Calculated properties

| Formula | Symmetry | System | experimental value | Method | Remark | Result |
|---|---|---|---|---|---|---|
| demicheleite-(Cl) (bismuth sulfide chloride) | - | (001) in-plane biaxial strain of -1% | - | r2SCAN+D3(BJ) | - | electron effective mass 0.61 mₑ |
| AgHZnP2O7 | No. 2 | - | - | GGA-PBE | - | ΔH_f -1.7 eV atom⁻¹ |
| W2MoReS8 | P3m1 | +0.8% biaxial strain in the (11-20) plane | - | optB88-vdW | - | density of states within about 0.4 eV of the Fermi energy 0.253 states/eV per atom |
| BiAlO3 | No. 8 | - | - | GGA-PBEsol | - | atomic volume 13 Å3/atom |
| SnSiO4 | No. 82 | - | - | SCAN | - | electron effective mass 0.60 mₑ |
| SnHfO3 | R-3 | - | - | DFT-LDA | - | electron effective mass 0.97 mₑ |
| LAO (LaAlO3) | No. 156 | - | LaAlO3 (R-3c): band gap 5.6 eV (single crystal, optical measurement) | r2SCAN meta-GGA | - | computed minimum direct band gap 3.382 eV |
| MgRe4O8 | R-3m | - | - | SevenNet-l3i5 (machine-learned potential) | doubtful: it relaxed to a cell whose proportions differ from the given one's by over 8% | frequency of the lowest Γ-point optical mode (negative values denote imaginary frequencies) -148.4 cm⁻¹ |
| PtNiGe2 | No. 26 | - | - | RPBE | - | density of states within about 0.2 eV of the Fermi energy 0.280 states/eV per atom |
| MoSnO4 | No. 65 | - | - | SevenNet-l3i5 (machine-learned potential) | - | atomic volume 12 Å3/atom |
| manganese distannide (MnSn2) | No. 140 | (100) in-plane biaxial strain of -1.5% | unstrained MnSn2 (I4/mcm): volume 19.94 Å³/atom (157 K, diffraction) | PET-OMat-S (machine-learned potential) | - | atomic volume 19 Å3/atom |
| L12 LaSn3 | Pm-3m | - | Debye temperature 205 K (calorimetric, experimental value quoted from Bucher et al.) | r2SCAN meta-GGA | - | polycrystalline P-wave velocity 3.635 km s⁻¹; polycrystalline transverse sound velocity 1.992 km s⁻¹; θ_D from elastic constants 218.6 K |
| Fe2CoPd | No. 65 | (010) in-plane biaxial strain of +2% | - | DFT-LDA | - | magnetization M 1.8 μB/atom |
| Zn4TeSe3 | No. 215 | P = 4 GPa | - | r2SCAN+D3(BJ) | - | m_h* (harmonic average over directions) 0.268 mₑ |
| hafnium germanate (HfGeO4) | No. 65 | - | - | GW (G₀W₀@PBEsol) | - | computed minimum direct band gap 3.189 eV |
| Mo5Ag | P2/m | -2% uniaxial strain along [001] | - | GGA-PBE | - | computed electronic band gap 0.0 eV |
| InGaSeTe | - | 2D form, -1.2% in-plane biaxial strain | - | GGA-PBEsol | - | electron effective mass 0.14 mₑ |
| VTaNbC3 | No. 156 | - | - | MACE-MPA-0 (machine-learned potential) | - | bulk modulus B 317 GPa |
| KBBF (KBe2BO3F2) | R32 | - | optical gap 9.7 eV (7 K, lowest) | PBE0@PBE | - | computed electronic band gap 8.6 eV |
| AgCuCl2 | P3m1 | - | - | PBE0 | - | computed electronic band gap 2.8 eV |
| ScGa2Al3N6 | No. 8 | - | - | GGA-PBE | - | m_h* (harmonic average over directions) 1.050 mₑ |
| CsTlHBr | No. 99 | - | - | DFT-LDA | - | atomic volume 33 Å3/atom |
| GeSi2N4 | No. 9 | +2% biaxial strain in (001), no Poisson relaxation | - | PET-OMAD-S (machine-learned potential) | - | energy relative to the unstrained structure 13.75 meV per atom; average of the two in-plane principal stresses (tension taken as positive) 10.41 GPa |
| TaN | P-6m2 | on the lattice of WN | TaN (P-6m2): bulk modulus 369 GPa (powder, synchrotron XRD in a diamond anvil cell to 41 GPa) | GGA-PBEsol | - | bulk modulus B 454 GPa |